| Compound | Symmetry | System | Functional | Remark | Energy of formation [eV per atom] | experimental value |
|---|---|---|---|---|---|---|
| HfZrO4 | P21/c | - | SevenNet-0 (machine-learned potential) | - | -3.5 | - |
| FeB-type LaSi | Pnma | - | PET-OMAD-S (machine-learned potential) | - | -0.8 | formation enthalpy -130 kJ/mol (298 K) |
| cubic CsK₃Cl₄ | Pm-3m | - | rSCAN | doubtful: it includes the strain energy of another functional's geometry | -2.2 | - |
| hexagonal CaHgP | P-62m | - | PBE+D3(BJ) | doubtful: it includes the strain energy of another functional's geometry | -0.6 | - |
| rhombohedral CSi₃ | R3m | - | PET-MAD-S 1.6 (machine-learned potential) | - | 0.3 | - |
| orthorhombic Y₂Ni₂Al | Immm | - | AM05 | - | -0.5 | - |
| pyrite-type MgTe₂ | - | - | PBEsol | - | -0.6 | - |
| rhombohedral Pt₃PdSb₈ | R-3 | - | MACE-MPA-0 (machine-learned potential) | - | -0.4 | - |
| B31 RhGe | - | - | optB88-vdW | doubtful: it includes the strain energy of another functional's geometry | -0.4 | formation enthalpy -110 kJ/mol (by direct synthesis calorimetry) |
| chalcopyrite CdSnAs₂ | - | - | PET-OMAD-S (machine-learned potential) | - | -0.1 | formation enthalpy -60.7 kJ/mol |
| monoclinic RuNiGe₂ | P2₁ | - | PBEsol | - | -0.3 | - |
| BeZn3S3Se | R3m | - | PBE+D3(BJ) | doubtful: it includes the strain energy of another functional's geometry | -0.8 | - |
| SrCaTe2 | P4/mmm | - | LDA | doubtful: it includes the strain energy of another functional's geometry | -1.7 | - |
| orthorhombic PtNiSi₂ | Pmc2₁ | - | SevenNet-l3i5 (machine-learned potential) | - | -0.6 | - |
| rock salt ScSe | Fm-3m | - | PBEsol | doubtful: it includes the strain energy of another functional's geometry | -1.7 | - |
| rutile TiO₂ | - | - | PBE | doubtful: it includes the strain energy of another functional's geometry | -3.0 | formation enthalpy -945 kJ/mol (rutile, 298 K) |
| Ge2SnN4 | P21/m | - | PET-MAD-S 1.6+D3(BJ) (machine-learned potential) | - | -0.1 | - |
| trigonal Hf₃TiS₈ | P-3m1 | - | rev-vdW-DF2 | - | -1.7 | - |
| orthorhombic LaLuO₃ | Pnma | - | MACE-MPA-0+D3(BJ) (machine-learned potential) | - | -3.8 | - |
| Mo4STe7 | Pm | - | PET-OMat-S (machine-learned potential) | doubtful: it includes the strain energy of another functional's geometry | -0.3 | - |
| BaMgGe | P4/nmm | - | PBEsol | - | -0.6 | - |
| delafossite CuRhO₂ | - | - | MACE-MPA-0+D3(BJ) (machine-learned potential) | - | -0.7 | - |
| IrNiSi2 | Pmn21 | - | RPBE | doubtful: it includes the strain energy of another functional's geometry | -0.6 | - |
| SnGeSb4Se8 | C2/m | sheet, 1 layer | LDA | doubtful: it includes the strain energy of another functional's geometry | -0.2 | - |